With SevenNet-0+D3(BJ) (machine-learned potential), we obtain for GaAlPSb (I212121) a compression modulus of 67 GPa.
With LAK, we obtain for trigonal ordered Mg<sub>0.5</sub>Zn<sub>0.5</sub>O (P3m1, #156) (+2% biaxial strain in the (0001) plane) a calculated direct band gap of 2.430 eV. In the lab, Mg0.5Zn0.5O (alloy, P63mc) shows a band gap of 4.5 eV (film).
With PBEsol, we obtain for monoclinic Na<sub>2</sub>BiSbTe<sub>4</sub> (C2/m, #12) an average of the 6 shortest interatomic distances from the Na site of 3.227 Å.
With PBE, we obtain for rhombohedral InCrO<sub>3</sub> (R3c, #161) (+2% biaxial strain in the (11-20) plane) an out-of-plane strain ε<sub>⊥</sub> for the (11-20) orientation of -1.709 %.